Computed values

Crystal & Space group & System & Functional & Result & experiment \\
\hline
monoclinic Ti9N7 & C2/m & - & r2SCAN & formation enthalpy -1.79 eV per atom & - \\
tetragonal YTiGe & I4/mmm & N_i & r2SCAN & N binding energy (one added atom) 3.69 eV; ΔV_rel(N_i) 1.6 Å^3; change in total cell magnetisation on addition of one nitrogen atom -1.16 μ_B & - \\
monoclinic CuAu5Tl3As4P2 & P2_1/m & - & r2SCAN & D_calc 9.72 g/cc; E_hull (compound itself excluded from the hull) 62 meV atom⁻¹; crystal binding energy relative to isolated atoms 3.11 eV per atom; N(EF) 0.33 per eV per atom & - \\
orthorhombic MnNi3Al4 & Cmmm & v_Mn^0, Mn-rich & r2SCAN & defect formation energy 0.95 eV & - \\
trigonal Ag2InAlO4 & P-3m1 & - & r2SCAN & rigidity modulus 39 GPa; E-modulus 107 GPa & - \\
rhombohedral Be4BO4N & R3m & - & r2SCAN & formation enthalpy -2.58 eV per atom & - \\
triclinic La16MnIr7O48 & P-1 & - & r2SCAN & volume per atom 14.6 A^3/atom & - \\
hexagonal TiWN2 & P6_3/mmc & - & r2SCAN & compression modulus 335 GPa & - \\
orthorhombic BaTe2O7 & P2_12_12_1 & element: O & r2SCAN & E_f(V_O) at the surface -0.15 eV & - \\
orthorhombic Zr3Al2Si & Cmcm & - & r2SCAN & formation enthalpy -0.68 eV per atom & - \\
tetragonal Sr4SiSe2 & I-42d & - & r2SCAN & magnetization M 0.00 μ_B/atom & - \\
rhombohedral YIn7O12 & R-3 & - & r2SCAN & D_calc 6.94 g/cc; E_hull (compound itself excluded from the hull) 32 meV atom⁻¹; crystal binding energy relative to isolated atoms 4.82 eV per atom & - \\
hexagonal GaB2 & P6/mmm & - & r2SCAN+rVV10 & volume per atom 9.3 A^3/atom & - \\
BaCN2 & I4/mcm & - & r2SCAN & compression modulus 63 GPa & bulk modulus = 69 GPa (tetragonal, powder, 300 K, high-pressure synchrotron X-ray diffraction in diamond anvil cell) \\
pyrochlore AlF3 & - & - & HSE06 & calculated bandgap 10.38 eV & AlF3 (R-3c): band gap = 11.0 eV (approximate value) \\
GeSi7 & R-3m & - & HSE06 & calculated bandgap 1.07 eV & - \\
triclinic KMnS2 & P-1 & (010) facet, slab: large & the study of adsorption in HSE06+D4 (starting from r2SCAN's structures) & HSE06+D4 adsorption energy of hydrogen 0.07 eV & - \\
monoclinic Be2Al6O11 & C2/c & - & r2SCAN & formation enthalpy -3.16 eV per atom & - \\
monoclinic TiV2N3 & C2/m & - & r2SCAN & formation enthalpy -1.50 eV per atom & - \\
quartz-type AlAsO4 & - & v_O^0 & r2SCAN & change in net spin moment caused by a single vacancy 0.00 μ_B & - \\
CuAl2-type Zr2Ni & - & (211) facet, non-spin-polarized & r2SCAN & workfunction 3.91 eV & - \\
triclinic SnSe2 & P-1 & - & r2SCAN+rVV10 & volume per atom 26.6 A^3/atom & SnSe2 (P-3m1): volume = 25.64 Å³/atom (diffraction) \\
rhombohedral BiSbSe3 & R3m & v_Sb^0 & r2SCAN+rVV10 & change in net spin moment caused by a single vacancy 0.00 μ_B & - \\
rhombohedral PdSnTe & R3 & (0001) facet & r2SCAN & surface formation energy 0.72 J/m² & - \\